At the DD-r2SCANH with spin-orbit coupling level, trigonal MgBe$_{2}$As$_{2}$ [No. 164] shows a calculated band gap of 1.17 eV.

According to r2SCAN+U, monoclinic Y$_{2}$MnFeO$_{6}$ [No. 14] has a lowest Γ-point optical vibrational wavenumber of 104 1/cm.

According to r²SCAN, wurtzite-stannite copper cadmium germanium sulfide has a r2SCAN λ$_{ep}$ at a hole doping of 0.1 h⁺/atom of 0.23, an ω$_{log}$ (r2SCAN, 0.1 holes/atom) of 13.8 meV, a T$_{c}$ (anisotropic, r2SCAN, 0.1 holes/atom) of 0.0 K and a superconducting T$_{c}$ at 0.1 holes/atom (r2SCAN) of 0.0 K.

At the r2SCAN+rVV10 level, a (111) slab of cubic La$_{3}$GaO [No. 221] (remark: perhaps lowered by a distortion) shows a surface energy of 1.14 J/m2.

According to r²SCAN, orthorhombic CaCu$_{2}$O$_{2}$ [No. 62] has a net magnetic moment μ of 0.00 μ_B/atom.

At the r²SCAN level, tetragonal Mn$_{2}$Ga$_{3}$ [No. 139] shows a V/N of 14.5 Å3/atom.

According to r²SCAN, cubic FeCo$_{4}$Al$_{3}$ [No. 229] has a maximum magnetic moment on an individual atom of 2.85 μB, a volume magnetization μ$_{0M}$ of 0.65 T, a spin polarization ratio at the Fermi energy (absolute value) of 98 % and a magnetic energy difference ΔE = E$_{other}$ − E$_{FM}$ (lowest-energy other order) of 52 meV per magnetic atom.

According to r²SCAN, IrHgIn3 [Pm-3m] has an E$_{f}$ of -0.22 eV/atom.

According to r2SCANh, beta-gallium oxide has a calculated lowest direct bandgap of 4.05 eV, a calculated fundamental gap including spin–orbit effects of 4.03 eV, a mass per unit volume of 5.98 g/cm³ and a formation energy with respect to competing phases of -338 meV/atom. As measured, it has a smallest direct gap of 4.9 eV (β, ARPES), a band gap of 4.8 eV (approximate) and a density of 5.88 g/cm³ (beta).

At the r²SCAN level, a (107) slab of orthorhombic Y$_{3}$Zn$_{4}$Si$_{4}$ [No. 71] shows a workfunction of 3.97 eV.

According to r²SCAN, cubic Sc$_{3}$Al$_{5}$O$_{12}$ [No. 230] has an optical dielectric constant of 3.70, a lowest Γ-point optical vibrational wavenumber of 134 1/cm, a highest Γ-point phonon frequency including LO–TO splitting of 926 1/cm and a mean polar phonon frequency of 202 1/cm.

At the r²SCAN level, orthorhombic strontium titanate (SrTiO$_{3}$) [No. 38] shows a calculated lowest direct bandgap of 2.78 eV. Experimentally, SrTiO3 (perovskite, Pm-3m) has a smallest direct gap of 3.75 eV (ellipsometry).

According to r²SCAN, cubic Ti$_{2}$NbSn [No. 225] has a width of the energy window where the principal components of Re ε differ in sign of 0.00 eV, a CIELAB chroma C*$_{ab}$ of 2, a CIE 1976 lightness (L*) of 79, an a* of 1, a b* of 2 and a lowest principal plasma energy of 3.69 eV.

According to r2SCAN+rVV10, a (0001) slab of rhombohedral calcium thiogallate (CaGa$_{2}$S$_{4}$) [No. 166] has an ionization potential of 5.75 eV.

According to r²SCAN, a (20$\bar{2}$1) slab of hexagonal Ta$_{3}$GeC$_{2}$ [No. 194] has a surface energy of 1.91 J/m2.

According to r²SCAN, orthorhombic Ba$_{3}$Zn$_{4}$ [No. 71] (spin-orbit: if heavy) has an e-ph-limited resistivity at 300 K, minimised over current direction of 58.69 μΩ cm, a ratio of the largest to the smallest principal resistivity of 2.13, a phonon-limited resistivity at 77 K from the Ziman formula (r2SCAN, including any spin-orbit correction) of 17.88 μΩ cm, a r2SCAN phonon-limited temperature coefficient of resistivity α at 300 K with any correction for spin-orbit coupling of 0.339 % per K, a Drude relaxation time at 300 K (r2SCAN, with any spin-orbit correction) of 6.5 fs and a bare plasma frequency from the r2SCAN functional, after any correction for spin-orbit effects of 3.09 eV.

According to HSE06, rhombohedral Cu$_{3}$ScSe$_{3}$ [No. 148] has a calculated lowest direct bandgap of 1.91 eV, a calculated fundamental gap including spin–orbit effects of 1.67 eV, a mass per unit volume of 5.95 g/cm³ and a formation energy with respect to competing phases of -10 meV/atom. In the lab, Cu3ScSe3 (trigonal, Cu2Gd2/3Se2 type) shows a density of 6.34 g/cm³ (X-ray).

According to r²SCAN, a (02$\bar{2}$1) slab of rhombohedral Zn$_{3}$In$_{2}$Se$_{6}$ [No. 146] (remark: may be polar) has a surface energy of 0.49 J/m2.

According to r²SCAN, rhombohedral Sc$_{3}$Rh$_{4}$Cu [No. 166] has an E$_{f}$ of -0.84 eV/atom.

According to r2SCAN+U, PdV2O6 [P-1] has an E$_{f}$ of -1.91 eV/atom.

According to r²SCAN, a (111) slab of monoclinic HoRuSi$_{2}$ [No. 11] has a surface energy of 1.49 J/m2.

At the r2SCAN+rVV10 level, a (011) slab of orthorhombic CuAsTe [No. 62] shows a workfunction of 5.03 eV.

At the derived from AMSET without the carriers' screening of phonons (r2SCAN's bands fitted to HSE06's, with spin-orbit coupling), and from the phonons' Boltzmann equation (r2SCAN) level, monoclinic Zn$_{2}$Ge$_{2}$AsP$_{3}$ [No. 5] shows a peak n-type ZT at 300 K with the calculated lattice thermal conductivity of 0.0511.

According to Boltzmann equation in the hybrid HSE06, triclinic Na$_{3}$NiO$_{3}$ [No. 2] (temperature: 300) (remark: without scattering by spins) has a direction-averaged lattice thermal conductivity κ$_{lat}$ at 300 K from the HSE06 phonon BTE of 2.54 W m-1 K-1, a lowest directional lattice thermal conductivity at 300 K from the Boltzmann transport equation with HSE06 of 2.21 W m-1 K-1 and a κ$_{L}$ anisotropy (max/min) at 300 K from the HSE06 phonon BTE of 1.29.

At the r²SCAN level, monoclinic NbMoS$_{4}$ [No. 6] shows a variation of reflectance R with polarisation at 633 nm of 13 points.

According to r2SCAN+rVV10, monoclinic Zn$_{2}$Si$_{2}$As$_{3}$P [No. 5] has an E$_{f}$ of -0.30 eV/atom.

At the G0W0 with spin-orbit coupling level, BeSnAsP [I212121] shows a calculated band gap of 1.52 eV.

According to r2SCAN+U, MgMn2(PO4)2F2 [P-1] has a maximum magnetic moment on an individual atom of 3.39 μB, a volume magnetization μ$_{0M}$ of 0.00 T and a magnetic energy difference ΔE = E$_{other}$ − E$_{FM}$ (lowest-energy other order) of -14 meV per magnetic atom.

At the r²SCAN level, orthorhombic Gd$_{4}$O$_{4}$Se$_{3}$ [No. 38] shows a modulus of rigidity of 35 GPa and an E-modulus of 94 GPa.

At the r²SCAN level, tetragonal barium peroxide [No. 139] shows a V/N of 16.6 Å3/atom. In the lab, it shows a volume of 16.33 Å³/atom (diffraction).

At the r²SCAN level, orthorhombic Cd$_{3}$ZnO$_{4}$ [No. 31] shows an E$_{f}$ of -1.29 eV/atom.

According to r²SCAN, monoclinic Ca$_{2}$Pd$_{2}$Ga [No. 15] has an E$_{f}$ of -0.80 eV/atom.